BaInGe (11$\bar{2}$0) surface in P3m1, 9.1 Å film | PBEsol | surface energy 0.69 J/m2
TiPtPdAu in I-4m2, (100) surface, 7.9 Å film | HSE06 | density of states within about 0.2 eV of the Fermi level 0.636 states/eV per atom
Ca$_{2}$RuH$_{6}$ in Fm$\bar{3}$m, lithium atom occupying a calcium lattice site (LiCa), 1 in 8 | RS-DDH | net spin moment of the cell 1 μB | largest spin moment on one atom 0.258 μB
PbSnS$_{2}$ (010) surface in C2/m, 8.2 Å film | MACE-MPA-0 (machine-learned potential) (remark: doubtful: the cells may differ in a second way, such as a distortion that only some of them made, so their differences needn't come from the stated change) | surface energy 0.13 J/m2
Sc$_{7}$Rh$_{2}$Se$_{2}$, (010) film, about 14 Å thick (on the ordered crystal's own axes), with Ir for the outermost Rh | optB88-vdW | work function 4.13 eV
MgTiZn in P4/nmm, Ca substituting for Mg, 1 in 8 | r²SCAN | substitution energy 0.29 eV
La2Ir3RhSi4 in P-4m2, neutral Ir-on-Rh antisite, 40-atom cell, from the pure elements | LAK (remark: doubtful: it includes the strain energy of another functional's geometry) | defect formation energy -0.09 eV
high-pressure UO$_{3}$ (100) surface, 5.2 Å film | r2SCAN+rVV10 | calculated smallest direct gap 2.323 eV; vs measured: bulk UO3 (P21): band gap 2.17 eV (experimental value quoted from Idriss)
Ga$_{2}$Ti$_{2}$O$_{7}$ (010) surface in P2$_{1}$/c, 4.9 Å film | WC | electron affinity 4.06 eV
β-MgMoO$_{4}$ in C2/m | DD-r2SCANH | calculated widest gap near the Fermi level 6.797 eV | calculated gap between filled and empty levels 6.797 eV; vs measured: band gap 4.97 eV (single crystal, optical absorption edge)
MnAl$_{3}$ in Fmmm | optB86b-vdW | density of states within about 0.4 eV of the Fermi level 0.441 states/eV per atom | spin polarisation near the Fermi level -5.93 % | largest spin moment on one atom 1.793 μB
SrSnO$_{3}$ in Imma, phosphorus atom occupying an oxygen lattice site (PO) (4-fold site), 16.7% P | PBEsol | net spin moment of the cell 0.999 μB | largest spin moment on one atom 0.492 μB